First-principles data

1. In₂TeSe [P3m1, #156]: rev-vdW-DF2 formation energy from the elements -0.4 eV atom⁻¹
2. Al4InP2Sb3 [Imm2], +1.5% uniaxial strain along [001], other dimensions held: WC calculated smallest valence-to-conduction band gap at the same k-point 0.711 eV
3. CuInSTe [R3m]: TASK density of states N(E) averaged over approximately E_F ± 0.2 eV 0.186 states/eV per atom
4. TiTaIrCo5 [Pmm2]: DFT (r2SCAN) volume 12 Å^3/atom
5. TiNiSi₄ [F222, #22]: MACE-MPA-0 (machine-learned potential) B_0 130 GPa
6. Pt₂NiSi₃ [R3m, #160], -3% equibiaxial strain in (112̄0): revTPSS density of states N(E) averaged over approximately E_F ± 0.2 eV 0.434 states/eV per atom
7. C₇H₇NO₂Te₄ [P2₁/c, #14]: rVV10 directionally averaged hole effective mass (harmonic mean) 1.320 mₑ, Voigt–Reuss–Hill shear modulus 7.38 GPa, VRH Young's modulus 19.16 GPa, isotropic Poisson ratio (VRH) 0.299
8. Ag₈Ni [I4/mmm, #139], +1.5% equibiaxial strain in (001): hybrid DFT (HSE06) volume 17 Å^3/atom
9. U₂PN₂ [I4/mmm, #139]: MACE-MPA-0 (machine-learned potential) lowest zone-center optical phonon frequency (negative if imaginary) 102.9 1/cm
10. MoCo₇ [P6̄m2, #187]: DFT (PBEsol) B_0 260 GPa
11. Ge₃Si₃N₈ [R3, #146], [0001] axis strained uniaxially by +3%: DFT (LDA) m_e* 0.38 mₑ
12. L12-ordered Au₃Cu, +2% equibiaxial strain in (111): DFT (r2SCAN) volume 16 Å^3/atom; vs observed: unstrained Au3Cu (Pm-3m): volume = 15.58 Å³/atom (diffraction)